1. indium aluminum nitride InAl₂N₃ [P3̄m1, No. 164], +0.8% [112̄0] uniaxial strain: PET-OMat-S (machine-learned potential) volume per atom 10.0 Å^3/atom
2. hafnium niobium carbide Hf₂NbC₃ [P3̄m1, No. 164], +0.8% [0001] uniaxial strain: MS-B86bl volume per atom 12.0 Å^3/atom
3. Sc2IrCu [Fm-3m]: PET-OMAD-S (machine-learned potential) volume per atom 16.3 Å^3/atom
4. cesium niobium oxide CsNbO₃ [R3m, No. 160]: LDA volume per atom 14.1 Å^3/atom [experiment: CsNbO3 (P21/c): volume = 18.67 Å³/atom (diffraction)]
5. Cr2Pt3 [I4/mmm]: LDA (remark: doubtful) volume per atom 13.3 Å^3/atom
6. In₂AlPSb₂ [Cm, No. 8]: PET-OMat-S (machine-learned potential) volume per atom 30.6 Å^3/atom
7. CdSnSb2 [I-42d], +1.2% biaxial strain in the (100) plane: PET-MAD-S 1.6+D3(BJ) (machine-learned potential) volume per atom 34.6 Å^3/atom
8. indium aluminum phosphide InAl₂P₃ [Imm2, No. 44], P = 3 GPa: GFN1-xTB (tight binding) volume per atom 22.1 Å^3/atom